We ran PET-MAD-S 1.6 (machine-learned potential) on orthorhombic Ta2W3C2N3 [Amm2] (-1.5% biaxial strain in the (010) plane) and found that its volume per atom is 10.3 Å³/atom. When tetragonal Ti4Ag3AuCd8 [I4/mmm] is calculated with MACE-MPA-0 (machine-learned potential), the lowest optical-branch frequency at the BZ center (negative for an imaginary mode) is 46.22 cm-1. When BaMg2LaFe [P4/mmm] (+1% biaxial strain in the (001) plane) is calculated with DFT-r2SCAN, the volume per atom is 28.9 Å³/atom. When Hf4N2O5 [I4cm] is calculated with HISS, the lowest optical-branch frequency at the BZ center (negative for an imaginary mode) is 107.0 cm-1. When orthorhombic Lu2Pd5B4 [Fmmm] is calculated with DFT-r2SCAN, the DOS within ~0.4 eV of EF is 0.470 states/eV per atom. When monoclinic CuAgC8N6 [Cm] is calculated with DFT (LDA), the calculated band gap is 2.81 eV. We ran DFT-PBEsol on rhombohedral SrCa2Pd9 [R-3m] (remark: doubtful: the average over energy may be far from the value at the Fermi level itself, and can even change the other way) and found that its DOS within ~0.4 eV of EF is 0.640 states/eV per atom. We ran Hartree-Fock on orthorhombic GeH3Cl [Cmc21] (+2% biaxial strain in the (001) plane, other dimensions held) and found that its calculated minimum direct band gap is 13.54 eV. When hexagonal PuGaSn [P6/mmm] is calculated with DFT-PBEsol, the unit-cell parameter a is 4.878 Å, the unit cell dimension c is 6.427 Å, the theoretical density is 10.85 g/cm³ and the avg. NN distance rNN is 2.901 Å. We ran PET-OMat-S+D3(BJ) (machine-learned potential) on monoclinic C10H12N2 [Cc] (remark: doubtful: it relaxed to a cell whose proportions differ from the given one's by over 8%) and found that its volume per atom is 8.5 Å³/atom. Experiment gives it a volume of 8.86 Å³/atom (100 K, diffraction). When orthorhombic Si4Ge3Sn [Amm2] (at 4 GPa) is calculated with PET-MAD-S 1.6 (machine-learned potential), the volume per atom is 21.7 Å³/atom. We ran DFT-r2SCAN on trigonal MgBeCd2Te4 [P3m1] and found that its lowest optical-branch frequency at the BZ center (negative for an imaginary mode) is 23.74 cm-1. When trigonal NbMo2S3Se3 [P3m1] is calculated with SCAN, the DOS within ~0.2 eV of EF is 0.297 states/eV per atom. We ran r²SCAN+rVV10 on rhombohedral Zr4Te3SeH4I4 [R3m] and found that its directional harmonic mean hole mass ⟨1/mh*⟩⁻¹ is 0.667 m0. We ran DFT-PBEsol on hexagonal FeCoPt2Ni2 [P-6m2] and found that its unit-cell parameter a is 4.057 Å, its unit cell dimension c is 5.192 Å, its theoretical density is 13.96 g/cm³, its avg. NN distance rNN is 2.423 Å, its shortest Ni–neighbor distance in the first coordination shell is 2.342 Å and its longest Ni–neighbour distance in the first coordination sphere is 2.681 Å. When cubic PdCd [Pm-3m] is calculated with rev-vdW-DF2, the volume per atom is 17.4 Å³/atom. When PdCd (P4/mmm) is measured, the volume is 16.64 Å³/atom (diffraction). When tetragonal YTiZrIr2 [I-4m2] is calculated with DFT-HSE06, the bulk modulus is 151 GPa. When monoclinic AsOF [P21] (-0.5% biaxial strain in the (010) plane) is calculated with rev-vdW-DF2, the calculated minimum direct band gap is 4.290 eV. When tetragonal GaMnIr2 [P4/mmm] is calculated with WC, the DOS within ~0.2 eV of EF is 0.433 states/eV per atom, the Fermi-surface average of vF is 3.029 10⁵ m/s, the spin polarization around the Fermi energy is 91.88 % and the maximum atom-resolved spin moment is 3.277 Bohr magnetons. When trigonal MoSi7C8 [P3m1] is calculated with TPSS, the DOS within ~0.4 eV of EF is 0.121 states/eV per atom. When Ta2As2P [Cm] is calculated with PET-OMat-S (machine-learned potential), the heat of formation is -0.41 eV per atom. When rhombohedral Mn4GeTe5 [R-3m] is calculated with DFT-r2SCAN (remark: not the ground state), the bulk modulus is 55 GPa. We ran DFT-r2SCAN on tetragonal MgIr8 [I4/mmm] and found that its DOS within ~0.2 eV of EF is 0.954 states/eV per atom. When HgI2 [C2/m] (on the lattice of CdI2) is calculated with HISS, the calculated minimum direct band gap is 2.223 eV. As measured, unstrained HgI2 (tetragonal, P42/nmc) has a band gap of 2.13 eV (300 K, direct). When tetragonal Li2CaGeSe4 [I-42m] (on the lattice of Li2PbGeSe4) is calculated with DFT-PBEsol, the bulk modulus is 33 GPa. When triclinic Mg2As2O7 [P-1] is calculated with r²SCAN-L, the energy at which optical absorption first reaches 10 per micrometre is 4.704 eV, the reflectance at 589 nm is 8.836 %, the RI at 589 nm is 1.846, the imaginary part of the refractive index at 589 nm is 0.000, the RI at 193 nm is 1.875 and the imaginary part of the refractive index at 193 nm is 0.487. We ran PBEsol+DMFT on monoclinic NiOF3 [C2/m] (-1.6% uniaxial strain along [010]) and found that its long-time d-shell moment in the paramagnet (maximum over sites) is 1.862 Bohr magnetons and its maximum short-time (τ = 0) d-shell moment is 1.897 Bohr magnetons. We ran MACE-MPA-0 (machine-learned potential) on grumiplucite (HgBi2S4) and found that its volume per atom is 27.1 Å³/atom. Experimentally, HgBi2S4 (C2/m) has a volume of 25.32 Å³/atom (diffraction). We ran DFT-PBEsol on tetragonal BaLa2MgS5 [I4/mcm] (+1% uniaxial strain along [110]) and found that its volume per atom is 24.1 Å³/atom. We ran GLLB-SC on triclinic CaAsP2 [P-1] (remark: doubtful) and found that its effective mass of electrons is 0.31 m0. When monoclinic MgCd2Hg2Se5 [C2/m] is calculated with DFT-HSE06, the calculated band gap is 0.00 eV. We ran DFT-PBEsol on trigonal CuNi2In2 [P-3m1] (on the lattice of CuAu2In2) and found that its DOS within ~0.2 eV of EF is 0.690 states/eV per atom.